Within DFT-PBEsol, the Rb-Pb-Bi compound RbPbBi (space group P6<sub>3</sub>mc, hexagonal) is found to have a volume per atom of 41.3 Å³/atom.
Within r2SCAN+rVV10, A15 Mo<sub>3</sub>Sn is found to have a volume per atom of 16.5 Å³/atom.
Cs<sub>2</sub>Pb<sub>2</sub>AsP (space group R3m, rhombohedral) was studied in hybrid DFT (HSE06), where its volume per atom equals 37.0 Å³/atom.
Sc<sub>4</sub>PAsBi<sub>2</sub> (space group P2/m, monoclinic) (P2/m order with 46% unlike pairs) was studied in DFT (r2SCAN), where its volume per atom equals 23.2 Å³/atom.
Within DFT (r2SCAN), WMoGeSi<sub>3</sub> (space group P4mm, tetragonal) (+2.25% biaxial strain in the (001) plane) is found to have a volume per atom of 14.3 Å³/atom.
Within DFT (r2SCAN), Mg3SiO (space group Imma) is found to have a volume per atom of 14.6 Å³/atom.
Fe7Pd9 (space group I4/mmm) (+1% biaxial strain in the (110) plane) was studied in DFT-PBEsol (remark: not the ground state), where its volume per atom equals 13.6 Å³/atom.
PbSnSeTe (space group Pmm2, orthorhombic) (+2.4% biaxial strain in the (001) plane) was studied in DFT-PBEsol, where its volume per atom equals 30.7 Å³/atom.
Within DFT-PBEsol, the Sc-Pd-Ni compound ScPd<sub>2</sub>Ni (space group P4/mmm, tetragonal) (spins alternating (100) planes) is found to have a volume per atom of 14.4 Å³/atom.
Within SevenNet-0 (machine-learned potential), Al<sub>5</sub>N<sub>3</sub>As<sub>2</sub> (space group C2, monoclinic) is found to have a volume per atom of 14.5 Å³/atom.
Ag<sub>4</sub>Cd<sub>2</sub>Sn<sub>2</sub>SOTe<sub>6</sub> (space group Cm, monoclinic) was studied in DFT (r2SCAN), where its volume per atom equals 29.8 Å³/atom.
Within DFT-PBEsol, CaPd<sub>2</sub>SiP (space group I4mm, tetragonal) (-0.5% uniaxial strain along [100]) is found to have a volume per atom of 16.5 Å³/atom.
Within DFT (r2SCAN), Co3Ga2Al2 (space group R-3m) is found to have a volume per atom of 12.7 Å³/atom.
CsPbBr3 (space group P4/mbm) was studied in PET-OMAD-S (machine-learned potential), where its volume per atom equals 39.1 Å³/atom. Experimentally, CsPbBr3 (Pnma) has a volume of 39.66 Å³/atom (293 K, diffraction).
Within DFT (r2SCAN), sodium gallate (NaGaO<sub>2</sub>) (space group R-3m, rhombohedral) is found to have a volume per atom of 12.3 Å³/atom. As measured, NaGaO2 (Pna21) has a volume of 13.12 Å³/atom (diffraction).
the Zn-Ta-Ni compound ZnTaNi<sub>2</sub> (space group P4/mmm, tetragonal) was studied in DFT (r2SCAN), where its volume per atom equals 12.8 Å³/atom.
SiCl<sub>2</sub>F<sub>3</sub>At (space group Cmce, orthorhombic) (at 0.5 GPa) was studied in r2SCAN+D3(BJ)-ATM, where its volume per atom equals 22.4 Å³/atom.
Within SevenNet-l3i5 (machine-learned potential), CsCl-type cobalt monosilicide (+0.8% uniaxial strain along [001]) is found to have a volume per atom of 10.8 Å³/atom.
Within MACE-MPA-0 (machine-learned potential), Y<sub>4</sub>Hf<sub>2</sub>As<sub>5</sub>P (space group Cm, monoclinic) is found to have a volume per atom of 22.5 Å³/atom.
Within DFT (r2SCAN), the Co-Ni-Sn compound CoNiSn<sub>2</sub> (space group P2<sub>1</sub>/m, monoclinic) is found to have a volume per atom of 16.3 Å³/atom.
Cd<sub>5</sub>S<sub>2</sub>Se<sub>2</sub>Te (space group P1, triclinic) (Cm order with 58% unlike pairs) was studied in MACE-MPA-0 (machine-learned potential), where its volume per atom equals 23.7 Å³/atom.
Ti<sub>2</sub>W<sub>3</sub>O<sub>12</sub> (titanium tungsten oxide) (space group Pbcn, orthorhombic) was studied in CHGNet 0.3.0 (machine-learned potential), where its volume per atom equals 17.6 Å³/atom.
ZrTi4Ir (space group C2/m) (+0.75% biaxial strain in the (001) plane) was studied in CHGNet 0.3.0 (machine-learned potential), where its volume per atom equals 17.5 Å³/atom.
Y<sub>5</sub>HfN<sub>6</sub> (yttrium hafnium nitride) (space group C2/m, monoclinic) (at 15 GPa) was studied in DFT-PBEsol, where its volume per atom equals 12.8 Å³/atom.